First-principles data

crystal	space group	case	method	remark	result	expt.
fluorite-type Al2Pt	-	-1% uniaxial strain along [111]	LDA	-	density of states within about 0.2 eV of the Fermi level 0.388 states/eV per atom; mean Fermi velocity 10.03 10⁵ m/s; energy relative to the unstrained cell 0.793 meV/atom; uniaxial stress, positive in tension -1.367 GPa	-
orthorhombic VBaSSe2	#38	no spin	HSE06	doubtful	calculated band gap 0.65 eV	-
cubic Co2ReGe	#225	-	r²SCAN-L	-	calculated band gap 0.00 eV	-
Hf2RuGe2	P4/mbm	-	HSE06	-	calculated band gap 0.00 eV	-
LuInSn2	P4/nmm	+4.5% shear strain between [110] and [001]	HSEsol	-	density of states within about 0.2 eV of the Fermi level 0.378 states/eV per atom; energy relative to the unstrained cell 4.646 meV/atom; shear stress 1.174 GPa	-
tetragonal Sn2ZnNi9	#123	-	r2SCAN	doubtful: it includes the strain energy of another functional's geometry	formation energy -0.12 eV/atom	-
orthorhombic C2Cl4N3Sb	#63	-	rVV10	doubtful	hole mass (harmonic mean over directions) 2.279 m_e	-
trigonal Ti2CrSiC4	#156	on the lattice of WTi2SiC4	PBEsol	-	net magnetic moment 0.25 μB/atom	-
rhombohedral NiCa4S6	#167	-	r2SCAN	-	density 2.951 g/cm³; mean distance to the nearest neighbour 2.521 Å; lattice constant a 10.92 Å; lattice constant c 13.44 Å; mean distance from the S site to its first shell of neighbours 2.354 Å	-
VRuFeIn	F-43m	-	r2SCAN	doubtful: a missing or small moment may come from starting with too little spin, or none	formation energy 0.05 eV/atom	-
Ca2HfGeO6	I4/m	-	TASK	-	mean electron effective mass 0.56 m_e	-
AlB2-type CrB2	-	+2% biaxial strain in the (0001) plane	vdW-DF2	doubtful: it relaxed to a cell whose proportions differ from the given one's by over 8%	volume 8.2 Å³/atom	unstrained CrB2 (P6/mmm): volume 7.82 Å³/atom (diffraction)
orthorhombic In3HfTi12	#44	at 3 GPa	PBEsol	-	volume 17.2 Å³/atom	-
Heusler Ni2MnSb	#225	-	PET-OMat-S (machine-learned potential)	-	shear modulus (Hill average) 24.15 GPa; Young's modulus (Hill average) 68.22 GPa; elastic constant C11 133.8 GPa; elastic constant C12 128.2 GPa; elastic constant C44 67.62 GPa; Poisson's ratio (Hill average) 0.413	-
VCo3	Pm-3m	+2.4% biaxial strain in the (001) plane	LDA	-	volume 10.4 Å³/atom	unstrained VCo3 (P6/mmm): volume 11.21 Å³/atom (diffraction)
C14H22CuN4	P-1	-	LDA	doubtful	mean electron effective mass 5.17 m_e	-